compound; space group; case; method; remark; result; measured
Ga1 Zn1 Zr1; #12; -; DFT-PBEsol; -; mean atomic volume 16.7 Å^3/atom; -
Ga2B2As3Sb; R3m; -; MACE-MPA-0 (machine-learned potential); -; ΔEf 0.05 eV/atom; -
MgAu2Sn; Fm-3m; -; r2SCAN+rVV10; -; ΔEf -0.27 eV/atom; -
ordered PbHf₀.₅Zr₀.₅O₃; #1; at 6 GPa; HISS; -; lowest zone-center optical phonon frequency (negative if imaginary) 33.27 cm⁻¹; -
In1 O1 Y3; #221; -; DFT-PBEsol; -; "ν_VRH 0.253; vL (polycrystal) 5.053 km/s; vt (polycrystal) 2.904 km/s; elastic-constant Debye temperature TD 348.0 K"; -
Zn3Zr2TiN6; C2/m; -; DFT-PBEsol; -; mean atomic volume 10.9 Å^3/atom; -
Au2InAlS2Se2; C2; -1% biaxial strain in the (010) plane; SevenNet-l3i5 (machine-learned potential); -; "strain energy Es 1.010 meV/atom; average in-plane stress (σxx + σyy)/2 (tensile > 0) -0.638 GPa"; -
In4 La1 Sc1; #191; -; DFT-PBEsol; doubtful; "density of states N(E) averaged over approximately EF ± 0.2 eV 0.445 states/eV per atom; c-axis unscreened plasma energy 2.904 eV"; -
ordered AlP₀.₅As₀.₂₅Sb₀.₂₅; #38; +1.5% biaxial strain in the (001) plane, other dimensions held; DFT-HSE06; -; computed Eg 1.26 eV; -
ordered Mg₀.₂₅Cd₀.₇₅S₀.₅Te₀.₅; #38; -; DFT-r2SCAN; -; "harmonic mean of the directional hole effective masses 0.328 m_0; Γ-point frequency of the computational cell's topmost phonon branch 306.2 cm⁻¹"; -
Cu3 P1 Se4; #215; -; DFT-PBEsol; -; ΔEf -0.11 eV/atom; -
Co1 Cr1 Pt2; #123; -; DFT-HSE06; doubtful: the cell isn't fully relaxed; net magnetic moment μ 1.53 μB/atom; -
Pt3 S8 Sn1; #12; -; DD-RSH-CAM+SOC; -; computed smallest direct gap 1.844 eV; -
Mg2Pt; I4/mcm; on the lattice of Mg2Ni; DFT-HSE06; -; computed Eg 0.00 eV; -
cinnabar-type HgSe; #154; -; PET-OMAD-S (machine-learned potential); without LO-TO splitting; maximum zone-center phonon frequency (no LO-TO splitting) 214 cm⁻¹; HgSe (F-43m): highest zone-centre phonon = 133 cm⁻¹ (90 K, Raman scattering)
Al3 Cu1 P2 Se2; #115; +2% biaxial strain in the (001) plane, other dimensions held; DFT-PBEsol; without LO-TO splitting; maximum zone-center phonon frequency (no LO-TO splitting) 423 cm⁻¹; -